DFT results

Calculations on Bi4Se4IBr2Cl (space group Cm) with rVV10 yield a formation energy of -0.67 eV per atom.

Calculations on KRhSe2 (space group R-3m) with PBEsol+DMFT yield a maximum dynamically screened moment of a d shell in the paramagnetic state of 0.000 Bohr magnetons and a maximum instantaneous local moment of a d shell of 1.167 Bohr magnetons.

With r2SCAN, we obtain for CaMgO2 (space group P3121, No. 152) a calculated bandgap energy of 4.17 eV.

With r2SCAN, we obtain for WRuIrRh (space group Pmmm, No. 47) a ρ_calc of 16.98 g/cm^3, an average nearest-neighbour interatomic distance of 2.702 angstrom, an a of 3.808 angstrom, a unit-cell parameter b of 3.834 angstrom, a cell length c of 3.887 angstrom and a mean distance between the rhodium site and the 12 closest atoms of 2.717 angstrom.

With EAM (force field), we obtain for Heusler TiCu2Al (biaxially strained by -0.8% in the (001) plane) a frequency of the lowest Γ-point optical mode (negative values denote imaginary frequencies) of 150.7 cm^-1.

Calculations on BaSr3Ag4Se6 (space group Cm, No. 8) with N12 yield a formation energy of -1.06 eV per atom.

Calculations on RuRh2Zn (space group P4/mmm) with MACE-MPA-0 (machine-learned potential) yield a formation energy of -0.14 eV per atom.

With GFN1-xTB (tight binding), we obtain for GaAlAs2 (space group P3m1, No. 156) (biaxially strained by +1.5% in the (0001) plane) a cell volume per atom of 23.3 Å^3/atom.

With r2SCAN, we obtain for MnNi3Ga2 (space group P-3m1, No. 164) a formation energy of -0.38 eV per atom.

Calculations on BeZn4S3Se2 (space group R3m, No. 160) with r2SCAN+D3(BJ)-ATM yield a calculated bandgap energy of 2.23 eV.

With PET-OMat-S (machine-learned potential), we obtain for TiNiSi4 (space group R-3m) (-0.75% uniaxial strain along [11-20]) a frequency of the lowest Γ-point optical mode (negative values denote imaginary frequencies) of 158.7 cm^-1.

Calculations on Mg2InPN4 (space group Pmn21, No. 31) with r2SCAN+D4 yield an electron effective mass m* of 0.30 m_0.

With r2SCAN+D3(BJ), we obtain for AsPO2F6 (space group P-1, No. 2) (P = 4 GPa) a frequency of the lowest Γ-point optical mode (negative values denote imaginary frequencies) of 60.15 cm^-1.

With HSE06, we obtain for Ca2Au (space group Cmce) (-1% uniaxial strain along [100]) (remark: without LO-TO splitting) a highest phonon wavenumber at q = 0 (without LO–TO splitting) of 173 cm^-1.

With PET-OMat-S (machine-learned potential), we obtain for CsVS2 (space group C2/c, No. 15) (at the lattice parameters of CsVSe2) a frequency of the lowest Γ-point optical mode (negative values denote imaginary frequencies) of 24.44 cm^-1.

Calculations on Ti2AlAg (space group P4/mmm, No. 123) with HSE12 (remark: doubtful: a missing or small moment may come from starting with too little spin, or none) yield a DOS near EF (about ±0.2 eV) of 0.712 states/eV per atom and an average Fermi velocity of 4.327 10⁵ m/s.

Calculations on In4N2PSb (space group Cm) with r2SCAN+SOC (remark: doubtful: it includes the strain energy of another functional's geometry) yield a formation energy of 0.11 eV per atom.

Calculations on BClBrI (space group P21/m, No. 11) (P = 1 GPa) with LDA (remark: without LO-TO splitting) yield a highest phonon wavenumber at q = 0 (without LO–TO splitting) of 885 cm^-1.

With HISS, we obtain for Rh2IrSb (space group I4/mmm, No. 139) a cell volume per atom of 14.9 Å^3/atom.

With HSE06, we obtain for TaNb3Ni2 (space group Amm2, No. 38) a DOS near EF (about ±0.4 eV) of 0.636 states/eV per atom, a highest Γ-point phonon frequency of the simulation cell of 257.1 cm^-1 and an alloy formation enthalpy from the Fmmm parent compounds Ta2Ni and Nb2Ni of -0.835 meV atom⁻¹.

Calculations on ErAuCu4 (space group F-43m, No. 216) (under biaxial strain of +2.4% in the (001) plane, other dimensions fixed) with HSE06 (remark: doubtful: the run may have ended in a false, metastable or unconverged electronic or spin state) yield a DOS near EF (about ±0.2 eV) of 0.960 states/eV per atom, a near-EF spin polarization of -50.87 % and a largest local magnetic moment (spin contribution) of 2.529 Bohr magnetons.

With r2SCAN, we obtain for AgPd (space group P3m1, No. 156) a calculated bandgap energy of 0.00 eV.

Calculations on CdZn3S4 (space group P-43m) with HSE06 yield a calculated bandgap energy of 2.96 eV. Experiment gives Cd0.25Zn0.75S (alloy, P63mc) a band gap of 3.2 eV (film, optical absorption).

Calculations on antiperovskite La3InO (space group Pm-3m, No. 221) with HSE06 (remark: doubtful: it includes the strain energy of another functional's geometry) yield a formation energy of -1.56 eV per atom.

Calculations on Ca2Pd (space group I4/mmm, No. 139) with LDA yield an average Fermi velocity of 4.181 10⁵ m/s.

Calculations on Zr2TiMoN4 (space group I4/mmm, No. 139) with r2SCAN yield a formation energy of -1.51 eV per atom.

With PBEsol, we obtain for Nb2Mo2VCr3C4 (space group I4mm, No. 107) a DOS near EF (about ±0.4 eV) of 0.631 states/eV per atom, a polycrystalline shear modulus in the Voigt-Reuss-Hill approximation of 165.1 GPa, a Hill-averaged Young's modulus of 414.9 GPa, a highest Γ-point phonon frequency of the simulation cell of 709.3 cm^-1, an alloy formation enthalpy from the P4mm parent compounds NbMoCr2C2 and NbMoV2C2 of -14.48 meV atom⁻¹ and a VRH Poisson's ratio of 0.256.

With r2SCAN, we obtain for SrAg6F8 (space group R-3, No. 148) (remark: doubtful) an εs of 10.1.

With r2SCAN, we obtain for Rb2AuH5 (space group I4mm, No. 107) (biaxially strained by +2.4% in the (001) plane) a strain energy of 1.509 meV atom⁻¹ and a mean in-plane stress σ∥ (positive = tensile) of 0.501 GPa.

Calculations on cubic Na3Sb (+1% strain along the [001] axis, no transverse cell relaxation) with vdW-DF3-opt1 yield a strain energy of 0.205 meV atom⁻¹ and a uniaxial stress (tension positive) of 0.270 GPa.

With HSE06, we obtain for Na2Li2TiO4 (space group C2/m, No. 12) a calculated Eg (direct) of 4.196 eV.

With DD-r2SCANH+SOC, we obtain for InAlGaAs2P (space group Cm, No. 8) a calculated bandgap energy of 1.26 eV.